Calculated properties

Within r²SCAN, Zr<sub>2</sub>CuAu [P4mm] is found to have an interband imaginary permittivity ε″ at 0.5 eV of 8.2, an interband imaginary permittivity ε″ at 0.75 eV of 9.6, an interband imaginary permittivity ε″ at 1 eV of 24, an interband imaginary permittivity ε″ at 1.25 eV of 26, an interband imaginary permittivity ε″ at 1.5 eV of 24 and an interband imaginary permittivity ε″ at 2 eV of 25. Within r²SCAN, Sr<sub>2</sub>Rh<sub>7</sub>P<sub>6</sub> [P-42<sub>1</sub>m] is found to have an interband imaginary permittivity ε″ at 0.5 eV of 36, an interband imaginary permittivity ε″ at 0.75 eV of 22, an interband imaginary permittivity ε″ at 1 eV of 25, an interband imaginary permittivity ε″ at 1.25 eV of 23, an interband imaginary permittivity ε″ at 1.5 eV of 21 and an interband imaginary permittivity ε″ at 2 eV of 21. KAg2Br3 [Pmmn] was studied in r2SCAN with spin–orbit coupling, where its electronic band gap at the r2SCAN+SOC level equals 2.13 eV. Within r²SCAN, Pb<sub>2</sub>SiO<sub>4</sub> [C2/c] is found to have an electron occupation of the 2p subshell per oxygen atom of 5.1 and a mean energy of the filled oxygen 2p states measured from the valence band edge of -3.02 eV. CaGa<sub>2</sub>Al<sub>2</sub> [I4/mmm] was studied in r²SCAN, where its bulk modulus K equals 66 GPa. GdFe<sub>2</sub>Ge<sub>2</sub> [I4/mmm] was studied in r²SCAN, where its unscreened free-electron (Drude) plasma energy equals 3.93 eV, its minimum principal-axis bare plasma energy ħω_p,min equals 3.72 eV, its lowest plasmon excitation energy equals 16.41 eV, its solar absorptance α<sub>s</sub> (opaque) equals 48 %, its visible light transmittance of a 10 nm film equals 31 % and its spectral width of the indefinite-permittivity range equals 0.00 eV. ordered Ga<sub>0.875</sub>Al<sub>0.125</sub> [Fm-3m] was studied in r²SCAN, where its ω<sub>p</sub> equals 11.23 eV, its root-mean-square Fermi velocity equals 14.9 ×10⁵ m/s and its ρ·λ equals 6.13 ×10⁻¹⁶ Ω m². Within r²SCAN, TlBa7(BO3)6 [R-3] is found to have an electric field gradient V<sub>zz</sub> at Tl of 10.9 ×10²¹ V/m², an EFG asymmetry parameter η at the Tl site of 0.00, an electric field gradient V<sub>zz</sub> at B of 2.60 ×10²¹ V/m², an EFG asymmetry parameter η at the B site of 0.21, a magnitude of e²qQ/h at the B site of 2.56 MHz and a highest zero-field quadrupole resonance frequency of the B nuclei of 1.29 MHz. Li<sub>2</sub>Ba<sub>2</sub>PuO<sub>6</sub> [R-3m] was studied in r²SCAN, where its heat of formation equals -2.73 eV/atom. Within r2SCAN+U+rVV10, Na<sub>2</sub>MnAuBr<sub>6</sub> [P1] is found to have a modulus of the Mn atomic spin moment with SO coupling of 4.16 μB and a net spin magnetic moment including spin–orbit interaction of 4.03 μB per formula unit. Within r2SCAN shifted to the HSE06 gap, Na<sub>3</sub>PO<sub>2</sub>S<sub>2</sub> [Pbca] is found to have a threshold energy for direct absorption of 1 per micrometer of 4.93 eV, a calculated E<sub>onset</sub> − E<sub>g</sub> of 0.28 eV, a threshold energy for direct absorption of 10 per micrometer of 5.46 eV, a coefficient of direct absorption for 589 nm light of 0.00 per μm and a maximum theoretical PV efficiency for a 0.5-micrometer-thick absorber (direct absorption only) of 0.0 %. TiAl3-type VPd<sub>3</sub> was studied in r²SCAN, where its cell volume per atom equals 14.5 Å³ per atom. In the lab, it shows a volume of 14.34 Å³/atom (diffraction). C<sub>9</sub>H<sub>4</sub>Br<sub>3</sub>N [P2<sub>1</sub>/c] was studied in r2SCAN+rVV10 shifted to the HSE06 gap, where its threshold energy for direct absorption of 1 per micrometer equals 3.61 eV, its calculated E<sub>onset</sub> − E<sub>g</sub> equals 0.00 eV, its threshold energy for direct absorption of 10 per micrometer equals 3.64 eV, its coefficient of direct absorption for 589 nm light equals 0.00 per μm and its maximum theoretical PV efficiency for a 0.5-micrometer-thick absorber (direct absorption only) equals 0.9 %. Within r²SCAN, TlInCr<sub>2</sub>O<sub>8</sub> [C2/m] is found to have a shortest Cr–O bond length of 1.60 Å, a shortest In–O bond length of 2.13 Å and a shortest Tl–O bond length of 2.83 Å. Na<sub>3</sub>CeY<sub>3</sub>Se<sub>8</sub> [R-3m] was studied in r2SCAN+rVV10, where its electric field gradient V<sub>zz</sub> at Na equals -0.082 ×10²¹ V/m², its EFG asymmetry parameter η at the Na site equals 0.25, its magnitude of e²qQ/h at the Na site equals 0.207 MHz, its highest zero-field quadrupole resonance frequency of the Na nuclei equals 0.105 MHz, its electric field gradient V<sub>zz</sub> at Ce equals 5.15 ×10²¹ V/m² and its EFG asymmetry parameter η at the Ce site equals 0.00. Within r²SCAN, La<sub>4</sub>Ag<sub>3</sub>Ga [P4/mmm] is found to have an electron occupation of the 5d subshell per lanthanum atom of 2.2, a normalized first moment of the occupied La 5d projected density of states about E<sub>F</sub> of -1.77 eV, an electron occupation of the 4f subshell per lanthanum atom of 0.1, a normalized first moment of the occupied La 4f projected density of states about E<sub>F</sub> of -1.36 eV, an electron occupation of the 4d subshell per silver atom of 9.7 and a normalized first moment of the occupied Ag 4d projected density of states about E<sub>F</sub> of -5.05 eV. Within HSE06, BiCoO(AsO<sub>4</sub>) [P-1] is found to have a highest Co on-site moment magnitude within atom-centered spheres of 2.62 μB. Mn<sub>3</sub>Pt<sub>12</sub>Al [P4/mmm] was studied in r²SCAN, where its DOS at E<sub>F</sub> with SOC equals 0.75 per eV per atom and its cohesive energy with SOC equals 5.23 eV/atom. LaIrGe [I4<sub>1</sub>md] was studied in r²SCAN, where its 5d-projected local density of states at the Fermi level per eV per lanthanum atom equals 0.34, its 4f-projected local density of states at the Fermi level per eV per lanthanum atom equals 0.044, its 5d-projected local density of states at the Fermi level per eV per iridium atom equals 0.37, its 4s-projected local density of states at the Fermi level per eV per germanium atom equals 0.027 and its 4p-projected local density of states at the Fermi level per eV per germanium atom equals 0.28. Ni5IrSe12 [C2/m] was studied in r2SCAN+rVV10, where its density of states at the Fermi energy equals 0.21 per eV per atom. Within r²SCAN, NbCo<sub>5</sub>Al<sub>4</sub> [P4/mmm] is found to have a heat of formation of -0.45 eV/atom. Sr2TaN3 [Cmc21] was studied in r²SCAN, where its cell volume per atom equals 18.8 Å³ per atom. Measurements on Sr2TaN3 (C2/c) find a volume of 17.68 Å³/atom (diffraction). Sc<sub>4</sub>ZrIn<sub>3</sub> [I4/mmm] was studied in r²SCAN, where its unscreened free-electron (Drude) plasma energy equals 2.63 eV, its minimum principal-axis bare plasma energy ħω_p,min equals 1.72 eV, its lowest plasmon excitation energy equals 13.33 eV, its −Re(ε)/Im(ε) at a wavelength of 633 nm equals 0.03, its solar absorptance α<sub>s</sub> (opaque) equals 43 % and its visible light transmittance of a 10 nm film equals 28 %. MnTeO<sub>2</sub> [R-3m] was studied in r2SCAN+U, where its electron occupation of the 2p subshell per oxygen atom equals 5.1 and its normalized first moment of the occupied O 2p projected density of states about E<sub>F</sub> equals -4.04 eV. Within r²SCAN, Sc<sub>2</sub>MgRh [Immm] is found to have a R(450 nm) of 45 %, a R(550 nm) of 50 %, a R(633 nm) of 52 % and a R(650 nm) of 51 %. Within r²SCAN, monoclinic KLuW<sub>2</sub>O<sub>8</sub> is found to have a Pugh's ratio B/G of 2.86, a longitudinal elastic wave velocity (v<sub>l</sub>) of 4.49 km/s, a transverse sound velocity of 2.19 km/s, a Debye sound velocity v<sub>D</sub> of 2.47 km/s, a Debye temp. of 313 K and a minimum lattice thermal conductivity κ<sub>min</sub> of 0.90 W/m·K. Experiment gives KLuW2O8 (C2/c) a Debye temperature of 303 K (calorimetric, T^3 term of the low-temperature heat capacity). Cs<sub>2</sub>Se<sub>2</sub>Cl [C2/m] was studied in r2SCAN+rVV10, where its density of states at the Fermi energy equals 0.018 per eV per atom. LaEr<sub>3</sub>S<sub>6</sub> [P2<sub>1</sub>/m] was studied in r²SCAN, where its energy separation ΔE to the next valence band equals 0.35 eV. HfCo6Ge6 [P6/mmm] was studied in r²SCAN, where its DOS at E<sub>F</sub> with SOC equals 0.50 per eV per atom. Na<sub>3</sub>V(SO<sub>4</sub>)<sub>3</sub> [P-1] was studied in r2SCAN+U, where its elastic tensor component C<sub>44</sub> equals 30.5 GPa, its elastic tensor component C<sub>55</sub> equals 23.7 GPa, its elastic tensor component C<sub>66</sub> equals 27.0 GPa, its elastic tensor component C<sub>14</sub> equals 0.1 GPa, its elastic tensor component C<sub>15</sub> equals -4.2 GPa and its elastic tensor component C<sub>16</sub> equals -2.4 GPa. Rb<sub>3</sub>ScPu<sub>2</sub>Te<sub>6</sub> [C2/m] was studied in r2SCAN+rVV10, where its shortest Sc–Te bond length equals 2.98 Å, its shortest Pu–Te bond length equals 3.14 Å and its shortest Rb–Te bond length equals 3.58 Å. Na<sub>2</sub>CoCl<sub>4</sub> [Pnma] was studied in r2SCAN+U, where its elastic tensor component C<sub>44</sub> equals 9.1 GPa, its elastic tensor component C<sub>55</sub> equals 9.4 GPa and its elastic tensor component C<sub>66</sub> equals 7.6 GPa.